{"formula": "K5CuSb2", "sg": "R-3m", "case": "+2.4% biaxial strain in the (0001) plane, other dimensions held", "xc": "DFT (PBEsol)", "remark": "doubtful", "⟨ε_∞⟩": 6.926, "n_∞ (orientational average)": 2.632}
{"formula": "B1 GeC", "case": "+3% biaxial strain in the (001) plane", "xc": "DFT (PBEsol)", "lowest optical-branch frequency at the BZ center (negative for an imaginary mode) [1/cm]": -187.2}
{"formula": "Ti3Al5", "sg": "Pmmm", "case": "+2% uniaxial strain along [100]", "xc": "SevenNet-l3i5 (machine-learned potential)", "strain energy per atom [meV/atom]": 1.539, "uniaxial tensile stress (negative in compression) [GPa]": 1.576}
{"formula": "M'-GdTaO4", "xc": "PBE+U", "highest spin magnetic moment among all atomic sites [μB]": 6.840}
{"formula": "Ga3P2Sb", "sg": "P3m1", "xc": "DFT-LDA", "bulk modulus K [GPa]": 73}
{"formula": "CrPI", "sg": "P-6m2", "xc": "optB88-vdW", "magnetic moment [Bohr magnetons per atom]": 1.00}
{"formula": "Ni3Al4", "sg": "C2/m", "xc": "DFT (PBEsol)", "lattice constant a [angstrom]": 8.648, "b lattice parameter [angstrom]": 3.277, "lattice parameter c [angstrom]": 6.125, "ρ [g cm⁻³]": 5.455, "nearest-neighbor distance averaged over all atoms [angstrom]": 2.442, "lattice angle β of the conventional cell [degrees]": 95.12}
{"formula": "ordered Ga0.75Al0.25As", "sg": "I-42m", "case": "+1% uniaxial strain along [100]", "xc": "DFT (PBEsol)", "lattice parameter c [angstrom]": 11.34, "ρ [g cm⁻³]": 4.815, "nearest-neighbor distance averaged over all atoms [angstrom]": 2.464, "d_min(As–first shell) [angstrom]": 2.462, "largest As–ligand distance in the first coordination shell [angstrom]": 2.469, "average strain perpendicular to the loading direction [%]": -0.319}
{"formula": "InGa3P4", "sg": "P3m1", "xc": "PET-OMat-S (machine-learned potential)", "elastic stiffness constant C44 [GPa]": 35.44, "ν_H": 0.250, "empirical Vickers hardness estimate [GPa]": 6.271, "aggregate compressional wave velocity V_P [km s⁻¹]": 5.458, "transverse elastic wave velocity in the polycrystal [km s⁻¹]": 3.152, "Debye temperature (elastic) [K]": 370.5}
{"formula": "PtNiAl3", "sg": "P3m1", "case": "at 4 GPa", "xc": "WC", "calculated band-gap energy [eV]": 0.00}
{"formula": "Cd3SSe2", "sg": "Imm2", "xc": "DFT (PBE)", "volume per atom [A^3/atom]": 28.5}
{"formula": "RuCoPt2Si8", "sg": "P2/m", "case": "at 2.5 GPa", "xc": "DFT (PBE)", "lattice constant a [angstrom]": 6.905, "b lattice parameter [angstrom]": 3.914, "lattice parameter c [angstrom]": 7.032, "ρ [g cm⁻³]": 7.201, "nearest-neighbor distance averaged over all atoms [angstrom]": 2.363, "average Pt-site bond length (8 nearest neighbors) [angstrom]": 2.498}
{"formula": "CaZrGe2Si2", "sg": "Imm2", "xc": "DFT (PBEsol)", "near-Fermi-level density of states (DOS, window half-width ≈ 0.2 eV) [states/eV per atom]": 0.442}
{"formula": "orthorhombic NiSi", "sg": "Pnma", "case": "+0.5% uniaxial strain along [010]", "experiment": "unstrained NiSi (Pnma): volume 12.09 Å³/atom (diffraction)", "xc": "AM05", "volume per atom [A^3/atom]": 11.7}
{"formula": "Ga3As2Sb", "sg": "Cm", "case": "-0.8% uniaxial strain along [001]", "xc": "DFT (PBE)", "largest Ga–ligand distance in the first coordination shell [angstrom]": 2.654, "average strain perpendicular to the loading direction [%]": 0.187}
{"formula": "SrSc2B2O7", "sg": "R32", "xc": "r2SCAN meta-GGA", "remark": "doubtful", "directionally averaged hole effective mass (harmonic mean) [m_0]": 4.929}
{"formula": "SnV3O7", "sg": "P2_1/m", "xc": "PBE+U", "volume per atom [A^3/atom]": 12.2}
{"formula": "LiAg2", "sg": "P-3m1", "xc": "r2SCAN meta-GGA", "near-Fermi-level density of states (DOS, window half-width ≈ 0.2 eV) [states/eV per atom]": 0.274, "mean Fermi speed [10⁵ m/s]": 11.77}
{"formula": "PbSi5N8", "sg": "F-43m", "xc": "DFT-LDA", "calculated direct band gap [eV]": 2.368}
{"formula": "ordered Sn0.1Si0.4Ge0.5", "sg": "I-4m2", "xc": "r2SCAN meta-GGA", "remark": "doubtful: it includes the strain energy of another functional's geometry", "enthalpy of formation [eV per atom]": 0.06}
{"formula": "CrTi2VC4", "sg": "C2/m", "case": "+0.8% biaxial strain in the (100) plane", "xc": "MACE-MPA-0 (machine-learned potential)", "strain energy per atom [meV/atom]": 1.987, "average in-plane stress (tensile positive) [GPa]": 4.297}
{"formula": "SiC", "sg": "P3m1", "experiment": "SiC (β, cubic, F-43m): formation enthalpy -65 kJ/mol (298 K)", "xc": "MACE-MPA-0 (machine-learned potential)", "remark": "doubtful: it relaxed to a cell whose proportions differ from the given one's by over 8%", "enthalpy of formation [eV per atom]": 0.40}
{"formula": "K2AgBiI6", "sg": "Fm-3m", "case": "at 2 GPa", "xc": "MACE-MPA-0 (machine-learned potential)", "volume per atom [A^3/atom]": 41.2}
{"formula": "ZnFeO2", "sg": "P4/mmm", "xc": "DFT (PBEsol)", "magnetic moment [Bohr magnetons per atom]": 1.01}
{"formula": "MoCo3", "sg": "Pm-3m", "case": "on the lattice of NbCo3", "xc": "DFT (PBEsol)", "elastic stiffness constant C12 [GPa]": 171.2, "elastic stiffness constant C44 [GPa]": 170.7, "highest spin magnetic moment among all atomic sites [μB]": 0.264, "ν_H": 0.256, "aggregate compressional wave velocity V_P [km s⁻¹]": 6.606, "transverse elastic wave velocity in the polycrystal [km s⁻¹]": 3.783}
{"formula": "SnSiO4", "sg": "C2", "case": "-1.2% biaxial strain in the (010) plane", "xc": "PBE+D3(BJ)", "volume per atom [A^3/atom]": 15.9}
{"formula": "InNbS4", "sg": "R-3m", "case": "at 20 GPa", "xc": "DFT-LDA", "volume per atom [A^3/atom]": 15.4}
{"formula": "TiRh2CuAl8", "sg": "Cmmm", "xc": "DFT (PBE)", "enthalpy of formation [eV per atom]": -0.35}
{"formula": "Ru2CoPtAl4", "sg": "P4/mmm", "xc": "r2SCAN+rVV10", "near-Fermi-level density of states (DOS, window half-width ≈ 0.2 eV) [states/eV per atom]": 0.353}
{"formula": "ZrTi3Si2Ge2", "sg": "Pm", "case": "-0.8% biaxial strain in the (010) plane", "xc": "r2SCAN meta-GGA", "volume per atom [A^3/atom]": 16.0}
{"formula": "Ag4CuNiSn2", "sg": "Pm", "case": "-2.4% biaxial strain in the (010) plane", "xc": "PET-OMat-S (machine-learned potential)", "strain energy per atom [meV/atom]": 5.610, "average in-plane stress (tensile positive) [GPa]": -2.224}
{"formula": "Al2O3", "sg": "R-3", "case": "-3% biaxial strain in the (0001) plane", "xc": "SevenNet-0 (machine-learned potential)", "strain energy per atom [meV/atom]": 28.81, "average in-plane stress (tensile positive) [GPa]": -17.55}